InNiKF6 [Pna2_1] by r2SCAN+U → volume 15 Å³/atom
MgZrAu2 [Fm-3m] by PBE → bulk modulus 116 GPa
CuAgTl2Te2 [P4/nmm] by r2SCAN+rVV10 → magnetic moment 0.0 μB/atom
double perovskite IrPr2LiO6 by r2SCAN → volume 12 Å³/atom [lab value: volume 12.08 Å³/atom (diffraction)]
ScVO4B [Pnma] by r2SCAN → volume 10 Å³/atom
In4Ir3Ca [P4/mmm] by r2SCAN → magnetic moment 0.0 μB/atom
ZnMn3Ba2P4 [C222] by r2SCAN → density 4.89 g/cm³, energy above competing phases 20 meV/atom, cohesive energy 3.86 eV/atom
MgCuRb2F6 [Pmmm] by r2SCAN → formation energy -2.9 eV/atom
Cr2Co2O7 [C2/m] by r2SCAN+U → formation energy -1.5 eV/atom
InAuPtDy [P4_2/mmc] by PBE → formation energy -0.8 eV/atom
SnPtYK [F-43m] by HSE06 → theoretical least direct gap 0.50 eV
Co4MnY [F-43m] by r2SCAN → formation energy -0.1 eV/atom
TcLi2I6 [R-3] by r2SCAN+rVV10 → formation energy -0.7 eV/atom
Ni2CrTiB2 [Pmn2_1] by the learned potential PET-OMATPES, at its own relaxed structure and not DFT's → volume, as a learned potential alone relaxes it 9.61 Å³ per atom, formation energy, as a learned potential alone relaxes it -0.516 eV per atom, energy above rivals, as a learned potential alone relaxes it 106 meV per atom
RhAgP2S6 [P-31c] by r2SCAN+rVV10 → formation energy -0.4 eV/atom
SnCdSeCl2 [Cmcm] by HSE06 → theoretical band gap 3.1 eV
La2U2O9 [P-3m1] by PBEsol → theoretical least direct gap 1.59 eV
MnCa2SbO6 [P2_1/c] by PBE → formation energy -2.2 eV/atom
GaCuY2 [Amm2] by r2SCAN → largest atomic moment 0.07 μB, magnetisation 0.05 T, size of the spin polarisation at Fermi level 25 %, lead of parallel spins over the best other order 3 meV per magnetic atom
FeCl3 [Imm2] by r2SCAN+U+rVV10 → density 2.56 g/cm³, energy above competing phases 98 meV/atom [lab value: FeCl3 (R-3): density 2.898 g/cm³ (298 K)]
CaMn2Ge2 [I4/mmm] by r2SCAN → formation energy -0.5 eV/atom
MnCo5Be2 [R-3m] by r2SCAN → density 7.54 g/cm³, cohesive energy 4.40 eV/atom, states at Fermi level 0.67 per eV per atom
GaRbO2 [Cmce] by r2SCAN → theoretical least direct gap 3.58 eV
Sr2FeOsO6 [I4/m] by r2SCAN, by a search for non-collinear orders → net moment with spins free to turn 0.00 μB per formula unit